DFT results

DFT-PBEsol run on MnP-type palladium monogermanide, -1.2% (001) biaxial strain finished: volume = 15.7 Å³ per atom; vs experimental value: unstrained PdGe (Pnma): volume = 15.75 Å³/atom (diffraction)
HSE06@PBE run on BaPbSn2O6 (space group No. 38), +0.5% (001) biaxial strain finished: calculated smallest direct gap = 2.727 eV
OFR2 run on Ga5NPAs3 (space group No. 1), Cm ordered phase, 37% dissimilar pairs (remark: doubtful: it includes the strain energy of another functional's geometry) finished: energy relative to the Cm order with 42% unlike pairs = 3.756 meV/atom
PET-OMat-S (machine-learned potential) run on V5IrSi2 (space group No. 115) finished: elastic constant C44 = 102.5 GPa, Poisson's ratio (Hill average) = 0.267, longitudinal speed of sound in a polycrystal = 6.722 km/s, transverse speed of sound in a polycrystal = 3.789 km/s, elastic Debye temperature = 533.1 K
PET-MAD-S 1.6 (machine-learned potential) run on SrMg2Ir4Si4 (space group No. 121) finished: formation energy = -0.81 eV per atom
PBEsol+SOC run on VTe5 (space group No. 63) finished: magnetic moment = 0.17 μB per atom
PBEsol+DMFT run on HfTi2Te6 (space group No. 163) finished: largest lasting moment of a d shell in the paramagnet = 0.127 μB, largest instantaneous moment of a d shell = 1.536 μB, mass enhancement of the quasiparticles = 1.132
TM run on MgB2GeO6 (space group R-3) finished: hole mass (harmonic mean over directions) = 1.399 m_e
vdW-DF-C09 run on Ca2LaInS4 (space group No. 65) (remark: doubtful: it includes the strain energy of another functional's geometry) finished: energy relative to the P2/m order = -5.411 meV/atom
r2SCAN+D3(BJ) run on Bi3SbSe2Te4 (space group No. 6), +1% (010) biaxial strain finished: calculated band gap = 0.50 eV
EAM (force field) run on Co7Ni (space group No. 225) finished: volume = 11.1 Å³ per atom
HISS run on Mo3Zn (space group Pm-3n) finished: density of states within about 0.2 eV of the Fermi level = 0.436 states/eV per atom, elastic constant C11 = 436.5 GPa, elastic constant C12 = 171.2 GPa
rVV10 run on C10H6In2F4N4 (space group C2/m) (remark: without LO-TO splitting) finished: highest zone-center phonon = 3257 cm⁻¹
DFT-HSE06 run on cadmium pyrotantalate (space group No. 12) finished: mean distance from the Cd site to its 6 nearest neighbours = 2.326 Å
PET-OMat-S+D3(BJ) (machine-learned potential) run on CdN3 (space group No. 14) (remark: doubtful: it relaxed to a cell whose proportions differ from the given one's by over 8%) finished: volume = 15.0 Å³ per atom
DFT-r2SCAN run on MnRu2Co3 (space group No. 12) finished: density of states within about 0.2 eV of the Fermi level = 0.837 states/eV per atom, spin polarisation near the Fermi level = 5.08 %, largest spin moment on one atom = 3.642 μB